tetragonal Mg<sub>2</sub>SnO<sub>4</sub> (I-42d); PBEsol; static dielectric constant 11.6 [experiment: Mg2SnO4 (alloy, Fd-3m): static permittivity = 7.6 (microwave cavity)]
La2Mg5Zn3 (C2); r2SCAN; volume 24.1 Å³ per atom
Sb2STe2 (P2/m), -2% uniaxial strain along [010]; rev-vdW-DF2; median energy of the optical transitions 1.534 eV; energy relative to the unstrained cell 2.187 meV/atom; uniaxial stress, positive in tension -1.168 GPa
SrZrPI (R3m); PBEsol (remark: doubtful: the average over energy may be far from the value at the Fermi level itself, and can even change the other way); density of states within about 0.2 eV of the Fermi level 0.451 states/eV per atom
Pb2AsP (Amm2); r2SCAN; density 8.152 g/cm³; mean distance to the nearest neighbour 2.778 Å; lattice constant a 16.94 Å; lattice constant b 5.746 Å; lattice constant c 6.534 Å; mean distance from the Pb site to its 5 nearest neighbours 2.868 Å
tetragonal BaVCoP<sub>2</sub> (I-4m2), P = 1.5 GPa; r2SCAN; density of states within about 0.2 eV of the Fermi level 0.574 states/eV per atom; spin polarisation near the Fermi level -34.70 %; largest spin moment on one atom 1.302 μB
rhombohedral AlH<sub>3</sub> (R-3c), P = 15 GPa; vdW-DF-C09; hole mass (harmonic mean over directions) 0.672 m_e
hexagonal ZrIrAl (P-62m); SevenNet-l3i5 (machine-learned potential); bulk modulus 145 GPa
monoclinic Ca<sub>2</sub>BiNbO<sub>6</sub> (C2/m); MACE-MPA-0 (machine-learned potential); formation energy -2.57 eV per atom
monoclinic Ba<sub>2</sub>MnB<sub>2</sub>O<sub>6</sub> (C2/m), ↑↓↑↓ spin stacking of (110) planes; LDA+U; largest spin moment on one atom 4.606 μB
orthorhombic TlInCuCl<sub>2</sub>Br<sub>2</sub> (Cmmm); PBEsol; volume 25.3 Å³ per atom
hexagonal MgZrTe<sub>2</sub> (P6<sub>3</sub>/mmc); MS2 (remark: doubtful: the gap is so narrow that the bands may be inverted); hole mass (harmonic mean over directions) 0.680 m_e
Sr3Li2Zn2As4 (P-3m1); PET-MAD-S 1.6 (machine-learned potential) (remark: without LO-TO splitting); highest zone-center phonon frequency 422 cm⁻¹
L12 UAl<sub>3</sub>, uniaxial [001] strain of +1.5%; PBEsol (remark: not the ground state); lowest optical phonon at the zone centre (negative if imaginary) 178.4 cm⁻¹
cubic Ag<sub>2</sub>HfSO<sub>6</sub> (Fm-3m); LAK (remark: doubtful); hole mass (harmonic mean over directions) 3.223 m_e
cubic AuGeSb (P2<sub>1</sub>3); r2SCAN; formation energy 0.00 eV per atom
tetragonal Y<sub>2</sub>ZnAl (P4/mmm); HSE12; density of states within about 0.2 eV of the Fermi level 0.315 states/eV per atom; mean Fermi velocity 6.301 10⁵ m/s
orthorhombic FePd<sub>3</sub>Ag (Cmcm); PBEsol; bulk modulus 181 GPa
KLiZn3O4 (Cm); HSE06; lattice constant a 11.59 Å; lattice constant b 3.333 Å; lattice constant c 8.155 Å; density 4.522 g/cm³; mean distance to the nearest neighbour 2.037 Å; β of the conventional cell 134.4 °
tetragonal CoNi<sub>3</sub>Cu<sub>4</sub> (P-4m2); PET-OMat-S (machine-learned potential); bulk modulus 174 GPa
GaAlN2 (Cm), +1.5% biaxial strain in the (100) plane, other dimensions held; GLLB-SC; hole mass (harmonic mean over directions) 0.681 m_e
rhombohedral LiLa<sub>2</sub>FeO<sub>6</sub> (R-3), -3% isotropic strain within the (11-20) plane; HSEsol (remark: not the ground state); net magnetic moment 0.30 μB per atom
rhombohedral CrRuIrGa (R3m), [1-100] axis strained by +2%, remaining dimensions unchanged; PBEsol+DMFT; calculated band gap 0.00 eV
Mn2Hg2SeTe3 (P3m1); HSE06; largest spin moment on one atom 4.508 μB
Hf3PO (Cmcm); HISS; calculated band gap 0.00 eV
monoclinic Cu<sub>3</sub>Pd<sub>3</sub>In<sub>2</sub>SnSb (Pm), +1.5% isotropic strain within the (001) plane; PBEsol; volume 17.9 Å³ per atom
RuPt4NiAl4 (Amm2); PBEsol; calculated band gap 0.00 eV
tetragonal ZrIr<sub>2</sub>Au (P4/mmm); vdW-DF; density of states within about 0.2 eV of the Fermi level 0.766 states/eV per atom; mean Fermi velocity 3.413 10⁵ m/s
C6Br6 (P21/c), +1.5% biaxial strain in the (100) plane; HSE06+D3; longest distance from C to its first shell of neighbours 1.397 Å; strain normal to the (100) plane -1.832 %
trigonal Fe<sub>2</sub>Pt (P-3m1), P = 10 GPa; r2SCAN-L; density of states within about 0.2 eV of the Fermi level 1.086 states/eV per atom; spin polarisation near the Fermi level -74.97 %; largest spin moment on one atom 2.921 μB
In2Ga3P5 (Imm2); r2SCAN+D4; formation energy -0.44 eV per atom
hexagonal HfMo<sub>2</sub>CrN<sub>4</sub> (P-6m2), P-6m2 atomic arrangement with 14% mixed pairs; HSE06; largest spin moment on one atom 2.712 μB